Within GGA-PBE, monoclinic AgAlSeTe (Cc) ((001)-plane biaxial strain: -1.2%) is found to have a longest Ag bond length in the first coordination shell of 2.790 Å and a (001) out-of-plane strain of 1.617 %.

Within GGA-PBE, monoclinic AuCuSnBi (P2/m) (-0.8% [010] uniaxial strain) (remark: doubtful) is found to have an average lateral strain of 0.338 %.

cubic Mg3MnO4 (Pm-3m) ((001)-plane biaxial strain: -2%) was studied in GGA-PBEsol (remark: doubtful), where its hole effective mass (harmonic mean over directions) equals 1.292 m_e and its strain energy E_s equals 7.937 meV atom⁻¹.

trigonal In3Ga2AlN6 (P3m1) was studied in GGA-PBE, where its electron band mass equals 0.09 m_e.

tetragonal KIn2CP (P4mm) ((110)-plane biaxial strain: -1.5%) was studied in MACE-MPA-0 (machine-learned potential), where its strain energy E_s equals 2.172 meV atom⁻¹ and its average in-plane stress (tensile positive) equals -0.819 GPa.

cubic Th (thorium) (Fm-3m) (relaxed from I4/mmm) was studied in SevenNet-l3i5 (machine-learned potential), where its bulk modulus K equals 57 GPa. Experiment gives it a bulk modulus of 54.3 GPa (measurement temperature between 1 and 300 K).

orthorhombic ordered ZnSe0.2Te0.8 (Imm2) ((001)-plane biaxial strain: +2.25%) was studied in Stillinger-Weber (force field), where its average volume per atom equals 27.7 Å³/atom.

rhombohedral ordered Sc0.8Al0.2N (R-3m) (+2.4% [0001] uniaxial strain) was studied in r²SCAN, where its calculated minimum direct energy gap equals 1.606 eV.

orthorhombic Ag2O3 (silver(III) oxide) (Fdd2) (+2.4% [001] uniaxial strain) was studied in GGA-PBE, where its electron band mass equals 1.00 m_e.

Within GGA-PBE, tetragonal lead(II) oxide (remark: doubtful: it includes the strain energy of another functional's geometry) is found to have a heat of formation of -1.07 eV atom⁻¹. In the lab, PbO (P4/nmm) shows a formation enthalpy of -219.2 kJ/mol, or -1.136 eV/atom (red form).

Within r²SCAN, Hf3Ti5N8 (P2/m) (+1% biaxial strain in the (001) plane) is found to have a DOS within ~0.4 eV of E_F of 0.394 states/eV per atom, a strain energy E_s of 3.196 meV atom⁻¹ and an average in-plane stress (tensile positive) of 5.169 GPa.

white tin (tin) (-2.4% [110] uniaxial strain) was studied in GGA-PBE (remark: without LO-TO splitting), where its highest optical phonon frequency at Γ equals 126 cm⁻¹. Measurements on unstrained Sn (β-Sn, I41/amd) find a highest zone-centre phonon of 132.5 cm⁻¹ (Γ5 mode, neutron scattering).

Within GGA-PBE, LaPd2Ge2 (I4/mmm) (+3% uniaxial strain along [100]) is found to have an average volume per atom of 20.4 Å³/atom.

CoPt2NiSi4 (Pm) was studied in MACE-MPA-0 (machine-learned potential) (remark: without LO-TO splitting), where its highest optical phonon frequency at Γ equals 382 cm⁻¹.

Within GGA-PBE, trigonal PtSi5C5Sn (P3m1) (+0.8% [1-100] uniaxial strain) is found to have a calculated bandgap energy of 0.00 eV.

Y3LuO6 (R3) (+3.6% biaxial strain in the (0001) plane) was studied in MACE-MPA-0 (machine-learned potential), where its average volume per atom equals 15.2 Å³/atom.

Within PBE+D3(BJ), a two-dimensional structure of Sb2S3 (antimony sulfide) is found to have a lowest optical phonon frequency at Γ (imaginary shown as negative) of 57.93 cm⁻¹.

monoclinic ZrSnSi2O8 (Pm) was studied in r²SCAN, where its calculated minimum direct energy gap equals 2.574 eV.

Ag3Cu2NiSn2 (R3m) was studied in GGA-PBE, where its DOS within ~0.2 eV of E_F equals 0.364 states/eV per atom.

Si (silicon) was studied in r²SCAN (remark: without LO-TO splitting), where its highest optical phonon frequency at Γ equals 518 cm⁻¹. Experiment gives Si (Fd-3m) a highest zone-centre phonon of 521 cm⁻¹ (diamond, Raman scattering).

chalcopyrite silver aluminum telluride (+2.25% biaxial strain parallel to (001), zero out-of-plane strain) was studied in SevenNet-l3i5+D3(BJ) (machine-learned potential), where its strain energy E_s equals 9.049 meV atom⁻¹ and its average in-plane stress (tensile positive) equals 2.032 GPa.

tetragonal ZrS2 (zirconium disulfide) (P42/nmc) was studied in GGA-PBEsol, where its heat of formation equals -1.40 eV atom⁻¹. When ZrS2 (P-3m1) is measured, the formation enthalpy is -576.9 kJ/mol, or -1.993 eV per atom (at 298 K).

MnFeGe2 (P21) was studied in GGA-PBE, where its average volume per atom equals 13.1 Å³/atom.

orthorhombic AuHO (Aem2) ((100)-plane biaxial strain: -0.8%) was studied in PBE+D3(BJ), where its c equals 5.645 Å, its volumetric mass density equals 9.449 g cm⁻³, its nearest-neighbor distance averaged over all atoms equals 1.361 Å, its shortest H–X distance (X in the first shell) equals 0.987 Å and its longest H bond length in the first coordination shell equals 0.987 Å.

Within PBE+U, K2CdMnF6 (P4/mmm) is found to have a lattice parameter a of 4.378 Å and a c of 8.719 Å.

trigonal AgCu5Cl6 (P3m1) (-1.5% [11-20] uniaxial strain) was studied in LDA, where its average volume per atom equals 18.5 Å³/atom.

Within GGA-PBE, AlB2-type magnesium diboride (at 9 GPa) is found to have a DOS within ~0.2 eV of E_F of 0.227 states/eV per atom, a mean magnitude of the group velocity on the Fermi surface of 8.502 10⁵ m/s, a polarization-averaged intraband plasma energy of 7.258 eV, an unscreened plasma energy in the basal plane of 7.315 eV, a Drude plasma energy ħω_p along the c axis of 7.141 eV and a product of resistivity and electron mean free path, averaged over directions of 8.708 10⁻¹⁶ Ω m². When MgB2 (P6/mmm) is measured, the plasma energy is 6.3 eV (roughly, along c, from the spectral weight below 1.7 eV, at room temperature, by ellipsometry and reflectivity, on a single crystal). When MgB2 (P6/mmm) at ambient pressure is measured, the plasma energy is 6.3 eV (in the basal plane, 295 K, ellipsometry and reflectivity).

Within GGA-PBEsol, CsNaF2 (P4/mmm) is found to have a lowest optical phonon frequency at Γ (imaginary shown as negative) of -165.9 cm⁻¹.

Within SevenNet-l3i5 (machine-learned potential), rhombohedral BaSrNBr (R3m) is found to have a heat of formation of -1.29 eV atom⁻¹.

Within LAK, a sheet of SrBiO2F is found to have an ionization potential of 4.81 eV.

Within r2SCAN+rVV10, a two-dimensional structure of ordered Sb2Se1.5S1.5 (remark: doubtful) is found to have a conduction band minimum below the vacuum level of 3.79 eV.

Within GGA-PBEsol, monoclinic Ti2WPtSi4 (Pm) (at 4 GPa) is found to have a calculated bandgap energy of 0.00 eV.